monoclinic ordered SnSe1.25S0.75 (Cm, #8), -2% equibiaxial strain in (010) by PBEsol (remark: doubtful) → hole mass (harmonic mean over directions) 0.628 m_e
cubic ordered Sn0.5Si0.5O2 (F-43m, #216) by PW91 (remark: doubtful) → hole mass (harmonic mean over directions) 2.527 m_e
NiAs-type titanium monosulfide by PET-OMAD-S (machine-learned potential) → energy of formation -1.60 eV/atom; vs experiment: formation enthalpy -65 kcal/mol (298 K)
trigonal Zr10AlPb6Sn (P-31m, #162), +0.75% [11-20] uniaxial strain by PBEsol → volume 22.1 Å³/atom
hexagonal Hf3Si3N8 (P-6, #174) by HSE06@PBE → computed band gap 3.46 eV
trigonal Hf2S2SeTe (P3m1, #156), (0001) biaxial strain, ε_∥ = +2.4%, ε_⊥ = 0 by rev-vdW-DF2 (remark: doubtful) → density of states within about 0.2 eV of the Fermi level 0.272 states/eV per atom
orthorhombic ordered In0.5Ga0.5N (Pmc21, #26), +0.75% [010] uniaxial strain by LAK → computed band gap 1.19 eV; vs experiment: In0.5Ga0.5N (alloy, wurtzite, P63mc): band gap 1.75 eV (film, 295 K, optical absorption)
tetragonal BaSrHfZrO6 (P42/mmc, #131) by MS2 (remark: doubtful: it includes the strain energy of another functional's geometry) → energy of formation -3.50 eV/atom
trigonal GeBi3InTe7 (P3m1, #156), pressurized to 1 GPa by HSE06@PBE → computed smallest direct gap 0.811 eV
hexagonal Al2NP (P-6m2, #187) by MACE-MPA-0+D3(BJ) (machine-learned potential) → volume 15.7 Å³/atom
tetragonal Ba2SrNb3O9 (P4/mmm, #123) by PBE → energy of formation -2.84 eV/atom
CdZnSeTe (P3m1) by r2SCAN → computed smallest direct gap 1.108 eV
57R-silicon carbide by PBE → computed band gap 1.85 eV; vs experiment: SiC (3C): band gap 2.3 eV (indirect; same value listed for 0 K and room temperature)
AuVO2 (R-3m) by PBE → density 7.220 g/cm³, mean distance to the nearest neighbour 2.156 Å, lattice constant a 2.828 Å, lattice constant c 27.89 Å, mean distance from the V site to its 6 nearest neighbours 1.932 Å
In2GaAlAs4 (P3m1) by PBE → density 4.889 g/cm³, mean distance to the nearest neighbour 2.552 Å, lattice constant a 4.205 Å, lattice constant c 13.89 Å, mean distance from the As site to its 4 nearest neighbours 2.586 Å
ReSeTe, isolated sheet by PBEsol → density of states within about 0.2 eV of the Fermi level 1.008 states/eV per atom
TlSe-type thallium indium disulfide, +4.5% [001]/[100] shear strain by HSE06@PBE → computed band gap 1.44 eV; vs experiment: unstrained TlInS2 (layered, C2/c): band gap 2.28 eV (fundamental absorption edge)
orthorhombic Ti2WVO8 (Cmmm, #65) by SevenNet-l3i5 (machine-learned potential) (remark: not the ground state) → volume 11.1 Å³/atom
TiRuSi (Pnma) by PBEsol → volume 14.2 Å³/atom; vs experiment: TiRuSi (Ima2): volume 14.16 Å³/atom (diffraction)
HfTiS2Se2, isolated sheet, ε_biax = +0.5% in plane by PBEsol → energy relative to the unstrained cell 0.346 meV/atom, mean in-plane stress, positive in tension 0.428 N/m
Ga2Te2ClI, sheet, +0.75% biaxial strain in its plane by HSE03 → computed smallest direct gap 2.523 eV
orthorhombic bismuth vanadate (Cmmm, #65) by optB88-vdW (remark: doubtful) → density of states within about 0.2 eV of the Fermi level 0.083 states/eV per atom
tetragonal BaPbNb2O6 (P4mm, #99), -1% equibiaxial strain in (001) by PBEsol → lattice constant a 5.696 Å, lattice constant c 4.077 Å, density 7.864 g/cm³, mean distance to the nearest neighbour 2.185 Å, shortest distance from Nb to its first shell of neighbours 2.014 Å, longest distance from Nb to its first shell of neighbours 2.039 Å
tetragonal Mg2ZnO3 (I4/mmm, #139), -0.75% equibiaxial strain in (001) by PBEsol → static permittivity 13.3